compound; space group; method; volume by a learned potential, on a structure that it relaxed and DFT didn't [Å³ per atom]; formation energy by a learned potential, on a structure that it relaxed and DFT didn't [eV per atom]; energy above rivals by a learned potential, on a structure that it relaxed and DFT didn't [meV per atom]; observed
Al₇Mo₈Re₄N₂₄; C2/m, #12; a learned potential, on a structure that the potential relaxed and DFT didn't; 9.71; -0.644; 80; -
LiVF₆; P312, #149; a learned potential, on a structure that the potential relaxed and DFT didn't; 12.81; -2.744; 58; -
Pt₆Zn₂InSi₈; R3m, #160; a learned potential, on a structure that the potential relaxed and DFT didn't; 16.60; -0.429; 67; -
Nb₄PdPb; P4/nmm, #129; a learned potential, on a structure that the potential relaxed and DFT didn't; 19.10; -0.045; 88; -
LiBa₄Ta₃N₈; P2₁/c, #14; a learned potential, on a structure that the potential relaxed and DFT didn't; 17.77; -1.128; 64; -
Lu₃V₇C₈; I4/m, #87; a learned potential, on a structure that the potential relaxed and DFT didn't; 11.48; -0.474; 93; -
CuTaO₃; Im3̄, #204; a learned potential, on a structure that the potential relaxed and DFT didn't; 10.99; -2.245; 82; -
Cu₂₃ZnAs₇TeS₃₂; P4̄2m, #111; a learned potential, on a structure that the potential relaxed and DFT didn't; 18.35; -0.274; 35; -
Ti₂BiN; Cmcm, #63; a learned potential, on a structure that the potential relaxed and DFT didn't; 17.12; -1.013; 28; -
Hf2Nb9Pd2Se2; I4/mmm; a learned potential, on a structure that the potential relaxed and DFT didn't; 18.33; -0.381; 123; -
Li₂Ni₃O₆; C2, #5; a learned potential, on a structure that the potential relaxed and DFT didn't; 8.65; -1.343; 66; -
NaAlSnSiN₄; I4̄, #82; a learned potential, on a structure that the potential relaxed and DFT didn't; 11.72; -0.775; 116; -
Na₂NbVO₆; R3, #146; a learned potential, on a structure that the potential relaxed and DFT didn't; 11.94; -2.522; 45; -
KCu8Al5; I4/mcm; a learned potential, on a structure that the potential relaxed and DFT didn't; 14.93; -0.108; 80; -
MgAl₂O₄; Cmcm, #63; a learned potential, on a structure that the potential relaxed and DFT didn't; 8.42; -3.332; 96; "MgAl2O4 (Fd-3m): volume = 9.45 Å³/atom (diffraction); MgAl2O4 (spinel, Fd-3m): formation enthalpy = -549.5 kcal/mol, or -3.404 eV/atom (298.15 K, activity-corrected Al-Mg melt equilibrium)"
PbBi; Cmcm, #63; a learned potential, on a structure that the potential relaxed and DFT didn't; 32.40; 0.048; 48; -
Ir₂Be₂Zn; I4/mmm, #139; a learned potential, on a structure that the potential relaxed and DFT didn't; 11.34; -0.459; 46; -
TiClF₃; I4₁/a, #88; a learned potential, on a structure that the potential relaxed and DFT didn't; 19.60; -3.002; 32; -
BaAu₃Ga₄; P4/mmm, #123; a learned potential, on a structure that the potential relaxed and DFT didn't; 20.93; -0.456; 5; -
HfNb₄Hg₅N₄; P3̄m1, #164; a learned potential, on a structure that the potential relaxed and DFT didn't; 15.29; -0.731; 125; -
Zr2TiSi3Se3; Pmmn; a learned potential, on a structure that the potential relaxed and DFT didn't; 17.43; -1.107; 11; -
K2Zr7O15; R3; a learned potential, on a structure that the potential relaxed and DFT didn't; 13.40; -3.478; 80; -
Ni₃Zn₂Sb₄; P3m1, #156; a learned potential, on a structure that the potential relaxed and DFT didn't; 18.24; -0.225; 62; -
Ni₂PdN; P6₃/mmc, #194; a learned potential, on a structure that the potential relaxed and DFT didn't; 10.60; 0.154; 189; -